At the GGA-PBEsol level, orthorhombic titanium monosilicide (space group #65) (-1.5% (001) biaxial strain) shows an average DOS within approximately ±0.2 eV of the Fermi level of 0.519 states/eV per atom, a strain energy of 4.601 meV atom⁻¹ and a mean in-plane normal stress in the tension-positive convention of -3.591 GPa.
According to PW91, orthorhombic Ca1 Se4 Sr3 (space group #65) (-1.6% (001) biaxial strain) has a calculated band gap E_g of 2.3 eV.
According to SCAN, tetragonal As1 Ba1 F1 Mg1 (space group #129) has a calculated band gap E_g of 1.9 eV.
According to GGA-PBEsol, monoclinic C1 Ge4 Si4 Zr1 (space group #8) (remark: doubtful) has an average DOS within approximately ±0.2 eV of the Fermi level of 0.346 states/eV per atom.
According to SevenNet-0 (machine-learned potential), cubic Ag1 Au2 Sn1 (space group #225) (remark: without LO-TO splitting) has a highest optical phonon frequency at Γ of 88 1/cm.
At the GGA-PBE level, monoclinic C3 Ge1 Si4 (space group #8) shows an average DOS within approximately ±0.2 eV of the Fermi level of 0.216 states/eV per atom.
At the GGA-PBE level, Heusler VNi2Sn (space group #225) shows an average nearest-neighbor distance of 2.618 Å, an a of 6.046 Å and a mean bond length between the Ni site and its 8 nearest neighbours of 2.618 Å. In experiments on it, a = 6.04 Å (L2_1).
According to PBE0@PBE, monoclinic Cd1 Mg2 O4 Zn1 (space group #6) (+1% (001) biaxial strain) has a calculated band gap E_g of 3.5 eV.
According to r²SCAN, CdSeO4 (space group Cmcm) (+0.75% uniaxial strain along [100]) has a strain energy of 0.246 meV atom⁻¹ and a longitudinal stress in uniaxial tension (+) or compression (−) of 0.731 GPa.
At the GGA-PBEsol level, orthorhombic As1 In6 P5 (space group #21) shows an a of 5.910 Å, a unit-cell edge length b of 17.72 Å, a cell parameter along the c axis of 5.910 Å, a mass per unit volume of 4.930 g/cm^3, an average nearest-neighbor distance of 2.551 Å and a minimum first-shell distance around In of 2.545 Å.
According to GGA-PBEsol, orthorhombic Co1 Fe1 Ni4 Pt2 (space group #47) has a total magnetic moment per atom of 1.0 μ_B/atom.
At the GGA-PBEsol level, L12 Fe3Al (space group Pm-3m) shows an average DOS within approximately ±0.2 eV of the Fermi level of 0.622 states/eV per atom, a ⟨v_F⟩ of 2.819 10⁵ m/s, a spin polarization around the Fermi energy of -13.24 % and a largest local magnetic moment (spin contribution) of 2.263 μ_B. Measurements on Fe3Al (bcc, CsCl superlattice) find an ordered moment of 2.14 μB (for Fe, Fe II site).
At the GGA-PBE level, NiSi2 (space group Fm-3m) (-4.5% uniaxial strain along [001], other dimensions held) shows a lowest zone-center optical phonon frequency (negative if imaginary) of 318.9 1/cm.
At the HSE06@PBE level, rhombohedral Al2 Ba1 O6 Sn1 (space group #155) shows a calculated band gap E_g of 1.7 eV.
At the GGA-PBE level, orthorhombic B2 Fe1 Ni1 (space group #38) shows an average DOS within approximately ±0.2 eV of the Fermi level of 0.389 states/eV per atom, a ⟨v_F⟩ of 3.394 10⁵ m/s, a spin polarization around the Fermi energy of 13.33 % and a largest local magnetic moment (spin contribution) of 1.078 μ_B.
At the revTPSS level, L12 Ni3Ge shows a ⟨v_F⟩ of 1.665 10⁵ m/s.
According to CHGNet 0.3.0 (machine-learned potential), tetragonal Lu1 O6 Pb2 Ta1 (space group #123) has a lowest zone-center optical phonon frequency (negative if imaginary) of -201.0 1/cm.
At the rev-vdW-DF2 level, Cd2SeTe (space group P-4m2) shows an atomic volume of 33 Å³ per atom.
According to MACE-MPA-0 (machine-learned potential), rhombohedral B2 Cd1 O6 Zr1 (space group #148) (+2% (0001) biaxial strain) has an atomic volume of 12 Å³ per atom.
At the GGA-PBEsol level, cubic cobalt (space group #225) ((111)-layered antiferromagnetic order) (remark: doubtful) shows a total energy with respect to the ferromagnetically initialised solution of 175.1 meV per Co atom.
At the SevenNet-l3i5 (machine-learned potential) level, inverse perovskite Ca3PbO shows an atomic volume of 23 Å³ per atom. In experiments on it, the volume is 22.77 Å³/atom (diffraction).
At the GGA-PBE level, hexagonal lithium peroxide (space group #194) (uniaxially strained by +0.8% along [11-20]) shows a low-frequency dielectric constant of 10.
According to non-SCC DFTB (tight binding), cubic silica (space group #227) (uniaxial strain ∥ [001]: +3.6%, transverse dimensions constant) has a strain energy of 13.02 meV atom⁻¹ and a longitudinal stress in uniaxial tension (+) or compression (−) of 7.053 GPa.
According to rigid-ion Morse (force field), perovskite barium stannate (+2.4% (110) biaxial strain, out-of-plane dimension fixed) (remark: without LO-TO splitting) has a highest optical phonon frequency at Γ of 628 1/cm. Experiment gives BaSnO3 (cubic perovskite, Pm-3m) a highest zone-centre phonon of 723 cm⁻¹ (single crystal, LO3 mode, flux-grown, far-IR spectroscopy).